First-principles data

Compound	Space group	Method	Bulk modulus [GPa]	measured
Cu3S2Te2V	Cmm2	r²SCAN+rVV10	44	-
GeSi7W4	P4mm	r2SCAN meta-GGA	228	-
Ba5La3Sb6	P21	r²SCAN+rVV10	38	-
Bi3Sc3Zr2	P63/mcm	r²SCAN+rVV10	86	-
Ta8Mo4AsSe23	Cm	r²SCAN+rVV10	49	-
Bi3O6Y	R-3	r2SCAN meta-GGA	54	-
Al2As6Ca5	Pbam	r²SCAN+rVV10	57	-
KN2Se2Zr2	R-3m	r2SCAN meta-GGA	86	-
Cd18N19Zr36	Amm2	r2SCAN meta-GGA	132	-
Ga3SiTc2	P4mm	r2SCAN meta-GGA	183	-
C9Ga6KO6Ti18	P-31m	r2SCAN meta-GGA	107	-
C8Sc4W2Zr5	C2/m	r2SCAN meta-GGA	126	-
TiSb2	C2/m	r²SCAN+rVV10	80	TiSb2 (CuAl2-type, I4/mcm): bulk modulus 91 GPa (resonant ultrasound spectroscopy)
F6In2Si	Fm-3m	r²SCAN+rVV10	27	-
CuIr2Rh2	R-3m	r2SCAN meta-GGA	284	-
TaS2Br2	Fddd	r2SCAN meta-GGA	28	-
O3Pb2Rb2	I213	r2SCAN meta-GGA	22	-
AgCu2VTe4	P-42m	r2SCAN meta-GGA	28	-
NaF	P63/mmc	r²SCAN+rVV10	56	NaF (rock salt, Fm-3m): bulk modulus 48.3 GPa (single crystal, 298 K, adiabatic, from single-crystal elastic constants, ultrasonic pulse)
Au2CuTi3	Pmma	r2SCAN meta-GGA	143	-
BLaPd4	P6/mmm	r2SCAN meta-GGA	142	-
CsLiSn2	R-3m	r²SCAN+rVV10	22	-
Bi3Sr	Pm-3m	r²SCAN+rVV10	48	-
In2Mo3O10W2	P-1	r2SCAN meta-GGA	66	-